Computed values

| Compound | Space group | System | Functional | Remark | Volume per atom [Å^3/atom] | experimental value |
|---|---|---|---|---|---|---|
| C24H16S2 | P21/c | - | r²SCAN+D3(BJ)-ATM | - | 9.7 | volume = 10.14 Å³/atom (293 K, diffraction) |
| CdPbBiSb | I212121 | - | DFT-r2SCAN | - | 38.1 | - |
| Sr2HfPtO6 | C2/m | external pressure of 20 GPa | DFT-PBEsol | - | 11.7 | - |
| Co2RhNi2Al5 | Amm2 | (010)-plane biaxial strain: +0.5% | DFT-r2SCAN | - | 12.0 | - |
| Zr3TiSb2As2 | P-6m2 | 15% unlike-species pairs, P3m1 ordering | DFT-PBEsol | - | 20.9 | - |
| Pb3SnZnTe5 | R3m | - | DFT-PBEsol | - | 30.6 | - |
| FeIr4Ni2Pd | Pm | - | DFT-r2SCAN | - | 13.4 | - |
| GeTe2 (germanium ditelluride) | I-42d | - | DFT-PBEsol | - | 31.6 | - |
| CoNiP | P4/nmm | - | DFT-r2SCAN | - | 10.7 | - |
| WTaPd4 | P4/mmm | - | EAM (force field) | doubtful: it relaxed to a cell whose proportions differ from the given one's by over 8% | 16.1 | - |
| Ca2PdAu3In2 | P3m1 | external pressure of 4 GPa | SevenNet-l3i5 (machine-learned potential) | - | 21.5 | - |
| Zr4PtCu | I422 | (100)-plane biaxial strain: +2% | EAM (force field) | - | 19.7 | - |
| BaV2SnO6 | P4/mmm | - | SevenNet-l3i5 (machine-learned potential) | - | 12.4 | - |
| MoWO5 | Amm2 | - | DFT-PBEsol | - | 13.1 | - |
| WPd8 | I4/mmm | - | MACE-MPA-0 (machine-learned potential) | - | 15.4 | - |
| C12H36Cl12O6S6Tc3 | P-1 | - | rVV10 | - | 13.2 | - |